[DFT (PBE)] PdCuSn2 (P-3m1): density of states N(E) averaged over approximately EF ± 0.2 eV = 0.351 states/eV per atom, average Fermi velocity = 9.865 10⁵ m/s
[WC] NaTl-type LiZn: density of states N(E) averaged over approximately EF ± 0.2 eV = 0.305 states/eV per atom, average Fermi velocity = 10.12 10⁵ m/s
[r2SCAN meta-GGA] ZrHfC2 (P4/mmm), on the lattice of ZrTaC2: density of states N(E) averaged over approximately EF ± 0.2 eV = 0.118 states/eV per atom, isotropic shear modulus μ (Hill approximation) = 210.1 GPa, VRH Young's modulus = 512.5 GPa, elastic tensor component C11 = 565.5 GPa, elastic tensor component C12 = 198.2 GPa, elastic tensor component C13 = 138.1 GPa
[PW91] AlC2 (P6/mmm), on the lattice of AlB2: density of states N(E) averaged over approximately EF ± 0.2 eV = 0.429 states/eV per atom, average Fermi velocity = 8.575 10⁵ m/s
[PBEsol+SOC] palladium (Pd), pressurized to 4 GPa: density of states N(E) averaged over approximately EF ± 0.2 eV = 2.015 states/eV per atom, average Fermi velocity = 2.990 10⁵ m/s
[DFT (PBEsol)] rocksalt hafnium carbide (Fm-3m, No. 225), +1% biaxial strain parallel to (110), zero out-of-plane strain: density of states N(E) averaged over approximately EF ± 0.2 eV = 0.146 states/eV per atom, direction-averaged Drude plasma frequency = 3.539 eV, bulk resistivity × MFP, directional mean = 27.18 10⁻¹⁶ Ω m², strain energy per atom = 4.615 meV/atom, ⟨σ∥⟩ (tension positive) = 5.943 GPa
[DFT (PBE)] C15 HfNi2: density of states N(E) averaged over approximately EF ± 0.2 eV = 0.628 states/eV per atom
[LAK] rhombohedral VWCS (R3m, No. 160): density of states N(E) averaged over approximately EF ± 0.2 eV = 0.762 states/eV per atom, average Fermi velocity = 3.040 10⁵ m/s
[LAK] cubic PtIn2 (Fm-3m, No. 225): density of states N(E) averaged over approximately EF ± 0.2 eV = 0.378 states/eV per atom, average Fermi velocity = 11.47 10⁵ m/s
[r2SCAN meta-GGA] rocksalt yttrium arsenide (Fm-3m, No. 225): density of states N(E) averaged over approximately EF ± 0.2 eV = 0.078 states/eV per atom, direction-averaged Drude plasma frequency = 1.755 eV, bulk resistivity × MFP, directional mean = 98.63 10⁻¹⁶ Ω m²
[DFT (PBEsol)] tetragonal TaW2 (I4/mmm, No. 139): density of states N(E) averaged over approximately EF ± 0.2 eV = 0.375 states/eV per atom, average Fermi velocity = 8.116 10⁵ m/s, isotropic shear modulus μ (Hill approximation) = 128.7 GPa, VRH Young's modulus = 335.7 GPa, elastic tensor component C11 = 480.0 GPa, elastic tensor component C12 = 189.3 GPa
[PW91] NaTl-type lithium aluminide, ε_[111] = +1.5%, uniaxial: density of states N(E) averaged over approximately EF ± 0.2 eV = 0.173 states/eV per atom, average Fermi velocity = 5.556 10⁵ m/s, direction-averaged Drude plasma frequency = 2.891 eV, ħω_p,c = 3.292 eV, bulk resistivity × MFP, directional mean = 35.09 10⁻¹⁶ Ω m², basal-plane resistivity scaling figure of merit (ρ0λ) = 41.07 10⁻¹⁶ Ω m²
[WC] TiP-type zirconium monoarsenide, (0001) biaxial strain, ε = +2%: density of states N(E) averaged over approximately EF ± 0.2 eV = 0.336 states/eV per atom, strain energy per atom = 8.796 meV/atom, ⟨σ∥⟩ (tension positive) = 3.470 GPa
[DFT (PBEsol)] NbRuAl2 (I-4m2): density of states N(E) averaged over approximately EF ± 0.2 eV = 0.538 states/eV per atom, average Fermi velocity = 3.694 10⁵ m/s
[MS2] WC-type NbN (P-6m2): density of states N(E) averaged over approximately EF ± 0.2 eV = 0.096 states/eV per atom
[DFT (PBEsol)] tetragonal NiCuAl2 (P4/mmm, No. 123): density of states N(E) averaged over approximately EF ± 0.2 eV = 0.232 states/eV per atom, average Fermi velocity = 8.836 10⁵ m/s, isotropic shear modulus μ (Hill approximation) = 69.24 GPa, VRH Young's modulus = 180.4 GPa, elastic tensor component C11 = 196.9 GPa, elastic tensor component C12 = 131.9 GPa
[vdW-DF-cx] L10 titanium aluminide: density of states N(E) averaged over approximately EF ± 0.2 eV = 0.908 states/eV per atom, average Fermi velocity = 3.665 10⁵ m/s, direction-averaged Drude plasma frequency = 4.877 eV, bare in-plane plasma frequency ωp,ab = 5.055 eV, ħω_p,c = 4.500 eV, bulk resistivity × MFP, directional mean = 8.768 10⁻¹⁶ Ω m²
[DFT (PBEsol)] fcc calcium (Fm-3m, No. 225), shear strain of +3% between the [001] and [110] directions: density of states N(E) averaged over approximately EF ± 0.2 eV = 1.226 states/eV per atom, direction-averaged Drude plasma frequency = 3.982 eV, bulk resistivity × MFP, directional mean = 12.73 10⁻¹⁶ Ω m², strain energy per atom = 1.612 meV/atom, τ = 0.449 GPa
[DFT (PBEsol)] γ-vanadium dihydride, (001) biaxial strain, ε = -1.5%: density of states N(E) averaged over approximately EF ± 0.2 eV = 0.445 states/eV per atom, average Fermi velocity = 3.598 10⁵ m/s, direction-averaged Drude plasma frequency = 5.234 eV, bare in-plane plasma frequency ωp,ab = 5.134 eV, ħω_p,c = 5.427 eV, bulk resistivity × MFP, directional mean = 6.999 10⁻¹⁶ Ω m²
[DFT (PBEsol)] rhombohedral lithium osmate (LiOsO3) (R3c, No. 161), keeping the LiNbO3 lattice: density of states N(E) averaged over approximately EF ± 0.2 eV = 0.636 states/eV per atom
[WC] rhombohedral MoVC2 (R-3m, No. 166): density of states N(E) averaged over approximately EF ± 0.2 eV = 0.569 states/eV per atom, average Fermi velocity = 5.128 10⁵ m/s
[DFT (PBEsol)] tetragonal lanthanum digermanide (LaGe2) (I4/mmm, No. 139): density of states N(E) averaged over approximately EF ± 0.2 eV = 0.511 states/eV per atom, average Fermi velocity = 6.152 10⁵ m/s
[DFT (PBEsol)] aluminum (Al): density of states N(E) averaged over approximately EF ± 0.2 eV = 0.384 states/eV per atom, average Fermi velocity = 14.90 10⁵ m/s, direction-averaged Drude plasma frequency = 12.44 eV, bulk resistivity × MFP, directional mean = 5.007 10⁻¹⁶ Ω m²; vs experimental value: plasma energy 14.8 eV, product of resistivity and mean free path 7.6 10⁻¹⁶ Ω m² (single crystal, by Fuchs' model, residual resistivity against thickness)
[r2SCAN meta-GGA] Ti2CS (P63/mmc), at 10 GPa: density of states N(E) averaged over approximately EF ± 0.2 eV = 0.236 states/eV per atom